crystal  space group  system  theory  remark  result  expt.
Hf2VCN2  P3m1, #156  -  PBEsol  -  bulk modulus B_0 269 GPa  -
ordered In0.5Ga0.5Sb  P4/mmm, #123  -  PBEsol  -  formation energy per atom 0.0 eV/atom  -
B2NP  P-4m2, #115  -  PBEsol  -  formation energy per atom -0.5 eV/atom  -
orthorhombic MoB  -  -  PBEsol  -  electron-phonon mass enhancement parameter λ 0.562; electron mean free path at 300 K 6.393 nm  -
ordered W0.5Mo0.5  P4/nmm, #129  -  PBEsol  doubtful  average band velocity magnitude at E_F 5.065 10⁵ m/s  -
InAlP2  P3m1  +1.6% biaxial strain in the (0001) plane  GLLB-SC  -  electron band mass 0.23 m0  -
HfNbC2  P4/mmm  -  PET-MAD-S 1.6 (machine-learned potential)  -  formation energy per atom -0.9 eV/atom  -
hexagonal La2O2S  -  +1.6% biaxial strain parallel to (0001)  LDA  -  electron band mass 0.97 m0  -
α-AlF3  R-3c, #167  -  PBEsol  -  lattice parameter a 4.946 angstrom; length of lattice vector c 12.51 angstrom; crystallographic density D_x 3.157 g cm⁻³; nearest-neighbor distance averaged over all atoms 1.808 angstrom  a = 4.931, c = 12.446 Å (powder X-ray diffraction), density = 3.07 g/cm³ (288 to 298 K)
SrHgO2  R-3m  -  PET-OMAD-S (machine-learned potential)  -  polycrystalline shear modulus in the Voigt-Reuss-Hill approximation 15.69 GPa; VRH-averaged elastic modulus E 43.31 GPa; stiffness matrix element C11 74.75 GPa; stiffness matrix element C12 33.26 GPa; stiffness matrix element C13 49.35 GPa; stiffness matrix element C33 187.8 GPa  -
MgZn2O3  I4/mmm, #139  uniaxial [001] strain of -0.75%  PBEsol  -  mean atomic volume 10 Å³/atom  -
ordered In0.5Al0.5N  R-3m, #166  +1% biaxial strain parallel to (0001)  PBEsol on HSE06 bands with spin–orbit coupling  -  mean mobility of electrons over crystal directions at 300 K 1173 cm²/Vs; electron mobility at 300 K averaged over directions in the strained plane 1135 cm²/Vs; 300 K electron mobility, perpendicular to the plane of strain 1247 cm²/Vs; hole mobility μ_h at 300 K (averaged over directions) 71.72 cm²/Vs; average hole mobility in the strained plane at 300 K 51.04 cm²/Vs; hole mobility perpendicular to the strained plane at 300 K 113.1 cm²/Vs  -